How well do first-principles methods describe BiTa7O19 (P-6c2)?

### Volume
| source | value | notes |
|---|---|---|
| experiment | 12.43 Å³/atom | diffraction |
| HSE06 hybrid DFT | 12.41 Å³/atom | calculated |
| r2SCAN+rVV10 | 12.38 Å³/atom | calculated |
| r2SCAN meta-GGA | 12.47 Å³/atom | calculated |
| r2SCANh | 12.38 Å³/atom | calculated |